Simulation summary

| crystal | symmetry | theory | result | experiment |
|---|---|---|---|---|
| ScMn4Ge6 | I-42m, no. 121 | r2SCAN | mean Bader effective charge QB of Sc 1.59 e; mean Bader effective charge QB of Mn 0.14 e; mean Bader effective charge QB of Ge -0.36 e | - |
| ScRh7 | Fm-3m, no. 225 | r2SCAN | distance between nearest rhodium atoms 2.72 Å; minimum Sc–Rh interatomic distance 2.72 Å | - |
| Hf3TiSb2P2 | P3m1, no. 156 | r2SCAN | formation enthalpy -1.1 eV per atom | - |
| Cr4MnRh15 | P4/mmm, no. 123 | r2SCAN | chromium 3d density of states at the Fermi energy per eV per chromium atom 0.92; manganese 3d density of states at the Fermi energy per eV per manganese atom 0.54; rhodium 4d density of states at the Fermi energy per eV per rhodium atom 1.01 | - |
| HfTiAsP | P-6m2, no. 187 | r2SCAN | minimum Ti–P interatomic distance 2.46 Å; minimum Hf–P interatomic distance 2.55 Å; minimum Ti–As interatomic distance 2.66 Å; minimum Hf–As interatomic distance 2.73 Å | - |
| PrCo2As2 | I4/mmm | r2SCAN | unscreened Drude ħω_p 4.17 eV; lowest unscreened intraband plasma energy over electric-field directions 3.81 eV; lowest bulk plasmon energy 17.40 eV; αs (opaque sample) 48 %; luminous transmittance T_lum for a 10 nm thin film 33 %; hyperbolic window width 0.00 eV | - |
| HfAg9 | C2/m, no. 12 | r2SCAN | interband ε2 at 0.5 eV 50; interband ε2 at 0.75 eV 51; interband ε2 at 1 eV 41; interband ε2 at 1.25 eV 36; interband ε2 at 1.5 eV 29; interband ε2 at 2 eV 21 | - |
| Sc4GeS2 | Cmcm, no. 63 | r2SCAN | maximum ρλ over the transport axes 30.0 ×10⁻¹⁶ Ω m² | - |
| PbCu2(TeO3)2Cl2 | P2_1, no. 4 | r2SCAN | ratio of bulk to shear moduli (K/G) 2.03; vl 3.69 km/s; shear-wave speed cs 2.01 km/s; vm 2.24 km/s; Debye temperature (ΘD) 260 K; lower limit of lattice thermal conductivity 0.65 W/m·K | - |
| Nb4Mo2Al3C3 | C2/c, no. 15 | r2SCAN | DOS at EF 0.34 per eV per atom | - |
| SrRu2Ga2B | P4/mmm, no. 123 | r2SCAN | mean Bader effective charge QB of Sr 1.37 e; mean Bader effective charge QB of Ru -0.49 e; mean Bader effective charge QB of Ga -0.03 e; mean Bader effective charge QB of B -0.34 e | - |
| GeVO4 | I-4, no. 82 | r2SCAN+U | total magnetic moment per atom 0.2 μB/atom | - |
| Mn3Fe2Ge3O12 | Ia-3d, no. 230 | r2SCAN+U | Ge 4p PDOS per atom integrated over occupied states 1.0; centre of gravity of the occupied Ge 4p states with respect to the top of the valence band -4.71 eV; O 2p PDOS per atom integrated over occupied states 5.1; centre of gravity of the occupied O 2p states with respect to the top of the valence band -3.18 eV | - |
| Ti6Bi2P | P-62m, no. 189 | r2SCAN | minimum Ti–P interatomic distance 2.47 Å; minimum Ti–Bi interatomic distance 2.85 Å | - |
| Sc2Pd3Au2 | C2/m, no. 12 | r2SCAN | L* (CIELAB colour) 74; a* value 1; b* value 0.00; C*ab 1 | - |
| C8H5ClO3 | P2_1/c, no. 14 | r2SCAN+rVV10 | cell volume per atom 10 Å^3/atom | - |
| Ni6Si2P | P-62m, no. 189 | r2SCAN | minimum Ni–P interatomic distance 2.21 Å; minimum Ni–Si interatomic distance 2.25 Å | - |
| MoRu7 | P-6m2, no. 187 | r2SCAN | Mo 4d PDOS per atom integrated over occupied states 5.1; molybdenum 4d band centre (filled states only, Fermi level at zero) -2.92 eV; Ru 4d PDOS per atom integrated over occupied states 7.1; ruthenium 4d band centre (filled states only, Fermi level at zero) -3.05 eV | - |
| ZrTa2Fe3 | P4/mmm, no. 123 | r2SCAN | on-site magnetic moment m_Zr -0.30 μ_B; on-site magnetic moment m_Ta -0.04 μ_B | - |
| CaP2O6 | Cc, no. 9 | r2SCAN | cell volume per atom 13 Å^3/atom | volume = 12.78 Å³/atom (273 K, diffraction) |
| Na3Ho2ScSe6 | C2/m | r2SCAN+rVV10 | minimum Sc–Se interatomic distance 2.74 Å; minimum Ho–Se interatomic distance 2.83 Å; minimum Na–Se interatomic distance 2.95 Å | - |
| La2Ir2Ga3 | C2/m, no. 12 | r2SCAN | L* (CIELAB colour) 75; a* value 2; b* value 3; C*ab 4 | - |
| C12H20Ge2O2 | P2_1/c, no. 14 | r2SCAN+rVV10 | formation enthalpy -0.1 eV per atom | - |
| Ra(BF4)2 | C2/m, no. 12 | r2SCAN | average Bader volume per Ra atom 26.6 Å^3; average Bader volume per B atom 1.0 Å^3; average Bader volume per F atom 14.5 Å^3 | - |